Simulation summary

Within GGA-PBEsol, the (010) surface of RuWO5 (Amm2, orthorhombic) (5.9 Å thick layer) is found to have an E_surf of 1.07 J m-2.

Within LDA, a neutral vacant aluminum site (VAl) in InAlO3 (P6_3/mmc, hexagonal) (30-atom supercell, referenced to the pure elements) (remark: doubtful: it includes the strain energy of another functional's geometry) is found to have a defect formation enthalpy ΔHf of 12.57 eV.

The (100) surface of ordered Zr0.5Ti0.5O2 (Pmma, orthorhombic) (9.7 Å thick layer) was studied in PW91, where its electron affinity (EA) equals 4.27 eV.

Within LDA, a two-dimensional structure of PtSSe (P2_1/m, monoclinic) (N = 2 layers) is found to have an electron affinity (EA) of 4.88 eV.

Within GGA-PBEsol, K2NaCoF6 (F-43m) (remark: doubtful: the cell and its end members may not have kept one structure) is found to have a mixing enthalpy with respect to Fm-3m K3CoF6 and Fm-3m Na3CoF6 of 56.34 meV per atom.

A two-dimensional structure of Sn3S2Se4 (R3, rhombohedral) (1-layer-thick film) was studied in GGA-PBE (remark: doubtful), where its electron affinity (EA) equals 5.28 eV.

Within GGA-PBEsol, the (11-20) surface of ordered Mg0.2Cd0.8Se0.6Te0.4 (R3m, rhombohedral) (8.8 Å thick layer) is found to have a mean nearest-neighbor separation of 2.620 Å, a distance between the top and bottom atomic planes of the slab of 7.531 Å and a min. internuclear distance of 2.532 Å.

Within PBE+D3, the (11-20) surface of BaSi2 (P6/mmm, hexagonal) (6.2 Å thick layer) is found to have a density of states within about 0.2 eV of the Fermi energy of 0.424 states/eV per atom.

Within GGA-PBE, the (11-20) surface of RhCo (P-6m2, hexagonal) (6.5 Å thick layer) is found to have a work function φ of 4.09 eV.

Within LDA, O substituting for N in wurtzite GaN (P63mc) (under +2% of biaxial strain in the (0001) plane, 12.5% O) is found to have a computed largest spacing between adjacent energy levels near the Fermi level of 1.277 eV and a computed energy gap between occupied and unoccupied states of 0.000 eV. In experiments on undoped GaN (hexagonal, P63mc), the band gap is 3.5 eV (0 K).

Within GGA-PBE, the (100) surface of RbLiS (P4/nmm) (6.5 Å film) is found to have an IP of 3.62 eV.

The (11-20) surface of ordered Mg0.5Zn0.5O (P3m1, trigonal) (8.2 Å thick layer) was studied in PBE0@PBE, where its electron affinity (EA) equals 2.94 eV.

A neutral Si-on-C antisite in TaSiCSn (Pmm2) (32-atom cell) was studied in GGA-PBE, where its density of states within about 0.4 eV of the Fermi energy equals 0.363 states/eV per atom.

Within GGA-PBE, a (110) film of LiAg2Ge (about 9 Å thick) is found to have a density of states within about 0.2 eV of the Fermi energy of 0.332 states/eV per atom.

The (11-20) surface of wurtzite ZnS (P63mc) (7.6 Å film) was studied in GGA-PBEsol, where its computed electronic band gap equals 2.73 eV. As measured, bulk ZnS (2H, P63mc) has a band gap of 3.91 eV (2 K, gap at Gamma).

Lead incorporated on the indium sublattice (PbIn) in ordered In0.5Al0.5GaO3 (R3, rhombohedral) (1 of 4 replaced) was studied in GGA-PBE, where its lattice constant a equals 5.158 Å, its unit cell dimension c equals 13.86 Å, its mean distance between the dopant and its 6 nearest neighbours equals 2.331 Å and its relative variation of the volume per atom equals 1.635 %.

Within GGA-PBEsol, molybdenum incorporated on the indium sublattice (MoIn) (site 1 of 2) in ordered InGa0.5Al0.5S3 (R3, rhombohedral) (1 of 6 replaced) (remark: doubtful) is found to have a total magnetization of the cell of 2.998 μB and a largest local magnetic moment (spin contribution) of 1.967 μB.

Within PET-MAD-S 1.6 (machine-learned potential), Ag3Br2I (I4/mmm, tetragonal) is found to have a lowest optical-branch frequency at the BZ center (negative for an imaginary mode) of 12.30 cm-1.

The (100) surface of Pd2SnGe (Pmn21) (3.6 Å film) was studied in GGA-PBEsol (remark: doubtful), where its density of states within about 0.2 eV of the Fermi energy equals 0.770 states/eV per atom.

Within GGA-PBEsol, fluorine incorporated on the nitrogen sublattice (FN) (site 2 of 2) in TaNbN (P31m, trigonal) (1 of 9 replaced) is found to have an energy of substitution of 3.07 eV.

Within GGA-PBE, tungsten incorporated on the tantalum sublattice (WTa) (site 2 of 2) in NiTiTa2O8 (Imm2, orthorhombic) (1 of 6 replaced) is found to have an energy of substitution of 2.72 eV.

Within EAM (force field), PtCuAl3 (P3m1, trigonal) (remark: doubtful: it relaxed to a cell whose proportions differ from the given one's by over 8%) is found to have a bulk modulus K of 87 GPa.

V6GaGe (Pm-3, cubic) was studied in GGA-PBEsol, where its lattice constant a equals 4.730 Å.

ordered Hf0.5Zr0.5N (I4_1/amd, tetragonal) was studied in GGA-PBE, where its volume per atom equals 11.9 Å^3/atom.

Within HSE, the (010) surface of SnS (Pnma) (6.0 Å film) is found to have an electron affinity (EA) of 4.10 eV. When SnS (Pnma) is measured, the electron affinity is 3.65 eV (single crystal, 300 K, XPS and IPES).

A neutral vacant carbon site (VC) (site 4 of 5) in Sn2Si4C5Ge (Cm, monoclinic) (36-atom supercell) was studied in r²SCAN, where its density of states within about 0.4 eV of the Fermi energy equals 0.028 states/eV per atom.

Within GGA-PBE, the (10-10) surface of CoF3 (R-3c, rhombohedral) (7.4 Å thick layer) (remark: not the ground state) is found to have a mean nearest-neighbor separation of 1.828 Å, a distance between the top and bottom atomic planes of the slab of 8.304 Å and a min. internuclear distance of 1.733 Å.

Within GGA-PBEsol, MgGeN2 (R-3m) is found to have a computed largest spacing between adjacent energy levels near the Fermi level of 2.419 eV and a computed energy gap between occupied and unoccupied states of 2.419 eV. As measured, MgGeN2 (Pna21) has a band gap of 4.28 eV (film, optical transmittance).

The (11-20) surface of Al2NP (P3m1, trigonal) (5.2 Å thick layer) was studied in HSEsol, where its IP equals 5.93 eV.

Within PBE+D3(BJ), gallium incorporated on the tungsten sublattice (GaW) in NbWSe4 (P-6m2, hexagonal) (1 of 4 replaced) is found to have a lattice constant a of 3.403 Å, a unit cell dimension c of 12.53 Å, a mean distance between the dopant and its 6 nearest neighbours of 2.611 Å and a relative variation of the volume per atom of 2.345 %.

Within GGA-PBEsol, tin incorporated on the aluminum sublattice (SnAl) in ordered Al0.5In1.5S3 (R3, rhombohedral) (1 of 4 replaced) is found to have a lattice constant a of 6.480 Å, a unit cell dimension c of 17.43 Å, a mean distance between the dopant and its 6 nearest neighbours of 2.629 Å and a relative variation of the volume per atom of 2.444 %.

Within r²SCAN, Ag2CuSn (P2_1/m, monoclinic) (remark: doubtful: it includes the strain energy of another functional's geometry) is found to have a heat of formation of 0.07 eV per atom.